DFT results

Within WC, Pb2Zn2STe3 (Pm) is found to have a mean electron mass of 0.14 m_e. Within rev-vdW-DF2, Ti3MoSi2 (P-3m1) (cell parameters taken from Ti3MoAl2) is found to have a density of states within about 0.2 eV of the Fermi level of 0.808 states/eV per atom. Within SG4, PdPtNi2GeSi (P4mm) is found to have a lowest optical phonon at the zone centre (negative if imaginary) of 97.28 cm⁻¹. NiPd5 (P-62m) was studied in EAM (force field), where its elastic constant C44 equals 37.48 GPa, its Poisson's ratio (Hill average) equals 0.377, its longitudinal speed of sound in a polycrystal equals 4.719 km/s, its transverse speed of sound in a polycrystal equals 2.094 km/s and its elastic Debye temperature equals 289.6 K. Within PET-OMAD-S (machine-learned potential), ordered Sn1.5Ge1.5Pb (R3m) is found to have a shear modulus (Hill average) of 18.56 GPa, a Young's modulus (Hill average) of 48.53 GPa, an elastic constant C11 of 70.20 GPa, an elastic constant C12 of 29.83 GPa, an elastic constant C13 of 25.61 GPa and an elastic constant C33 of 75.63 GPa. HfTaN (Cmmm) was studied in HISS, where its density of states within about 0.2 eV of the Fermi level equals 0.353 states/eV per atom. SnHgZn3S3Te2 (Cm) was studied in r²SCAN (remark: without LO-TO splitting), where its top optical phonon equals 315 cm-1. RbOsF6 (R-3) was studied in SevenNet-0 (machine-learned potential), where its volume equals 17 Å³/atom. BaMnAs (P4/nmm) was studied in LDA (VWN), where its density of states within about 0.2 eV of the Fermi level equals 0.716 states/eV per atom, its spin polarisation near the Fermi level equals -37.24 % and its largest spin moment on one atom equals 1.930 μB. AuSn2In (I-4m2) (cell parameters taken from AuAg2In) was studied in LAK, where its density of states within about 0.2 eV of the Fermi level equals 0.332 states/eV per atom. MgCdHg2Te4 (P-42m) was studied in vdW-DF3-opt2, where its elastic constant C33 equals 46.48 GPa, its elastic constant C44 equals 16.91 GPa, its Poisson's ratio (Hill average) equals 0.356, its longitudinal speed of sound in a polycrystal equals 2.944 km/s, its transverse speed of sound in a polycrystal equals 1.392 km/s and its elastic Debye temperature equals 142.3 K. MgPt5 (Cmmm) was studied in HSE, where its lowest optical phonon at the zone centre (negative if imaginary) equals 93.32 cm⁻¹. Within r²SCAN, Sc2GeTe (R-3m) (remark: doubtful) is found to have a resistivity from phonons at 300 K (in the basal plane) of 25.24 μΩ cm, a resistivity from phonons at 300 K (along c) of 26.75 μΩ cm, an electron-phonon coupling constant λ of 0.101 and an electrons' mean free path at 300 K of 23.64 nm. Within r2SCAN+rVV10, Sn2PtSeS5 (Cm) is found to have a highest zone-centre vibration of the computed cell of 331.4 cm⁻¹ and an energy of mixing from Sn2PtSe6 and Sn2PtS6 in the P-31m structure of 2.604 meV/atom. Within HSE, NbCo2Cu (Immm) is found to have a volume of 12 Å³/atom. LaY2Rh3C6 (C2) was studied in GGA-PBEsol (remark: doubtful: it relaxed to a cell whose proportions differ from the given one's by over 8%), where its volume equals 14 Å³/atom. NaIrF6 (R-3) (-1.5% uniaxial deformation along [1-100]) was studied in r²SCAN (remark: doubtful: two programs disagree under PBEsol), where its lattice constant c equals 14.95 Å and its mean transverse strain equals 0.664 %. As measured, unstrained NaIrF6 (R-3) has a = 5.37, c = 14.7 Å (powder XRD). Within HSE, Fr2Cd2BrCl5 (Amm2) is found to have a volume of 34 Å³/atom. Sr4SnS5 (I4/mmm) was studied in HSE, where its calculated smallest direct gap equals 1.211 eV. ordered HgSe0.5Te0.5 (Pmc2_1) (cell parameters taken from Cd2SeTe) was studied in HSE, where its calculated band gap equals 0.0 eV. SrAg2GaSn (C2) was studied in r²SCAN, where its lattice constant a equals 6.371 Å, its lattice constant b equals 11.61 Å, its lattice constant c equals 4.411 Å, its density equals 6.938 g/cm³, its mean distance to the nearest neighbour equals 2.798 Å and its mean distance from Sn to its 8 nearest neighbours equals 2.986 Å. Within GGA-PBEsol, LuTl2InCl6 (R3) is found to have a volume of 32 Å³/atom. Within r²SCAN, ordered Sn0.25Ge0.75 (R-3m) (+3% [11-20] uniaxial strain, lateral dimensions fixed) is found to have a mean distance to the nearest neighbour of 2.506 Å, a shortest distance from Ge to its first shell of neighbours of 2.469 Å and a longest distance from Ge to its first shell of neighbours of 2.630 Å. Within HSE, NiTaO4 (F222) (cell parameters taken from FeTaO4) (remark: doubtful) is found to have a calculated band gap of 1.0 eV. KCaAs (P4/nmm) was studied in mBEEF, where its mean electron mass equals 0.29 m_e. Ca3MgCu2 (P4/mmm) was studied in r²SCAN, where its density of states within about 0.4 eV of the Fermi level equals 0.698 states/eV per atom and its highest zone-centre vibration of the computed cell equals 210.3 cm⁻¹. Y3GaSe2 (Immm) (+1% biaxial strain in the (001) plane) was studied in PET-OMAD-S (machine-learned potential) (remark: without LO-TO splitting), where its top optical phonon equals 202 cm-1. Within PET-OMAD-S (machine-learned potential), ordered Cs0.25Rb0.75Cl2 (Cm) is found to have a shear modulus (Hill average) of 4.04 GPa, a Young's modulus (Hill average) of 11.03 GPa, a Poisson's ratio (Hill average) of 0.364, a longitudinal speed of sound in a polycrystal of 2.667 km/s, a transverse speed of sound in a polycrystal of 1.233 km/s and an elastic Debye temperature of 126.4 K. AuInTe2 (I-42d) was studied in SevenNet-0 (machine-learned potential), where its energy of formation equals -0.3 eV/atom. Within GGA-PBEsol, HfTiN2S (I4mm) ((001)-plane biaxial strain: -1%) is found to have a volume of 18 Å³/atom. Within HSE, RbCdAsBr3Cl3 (P1) is found to have an elastic Debye temperature of 128.8 K. La4Ti2MgZnN2 (I4/mmm) was studied in r²SCAN, where its density of states within about 0.2 eV of the Fermi level equals 0.674 states/eV per atom, its spin polarisation near the Fermi level equals 29.20 % and its largest spin moment on one atom equals 0.739 μB.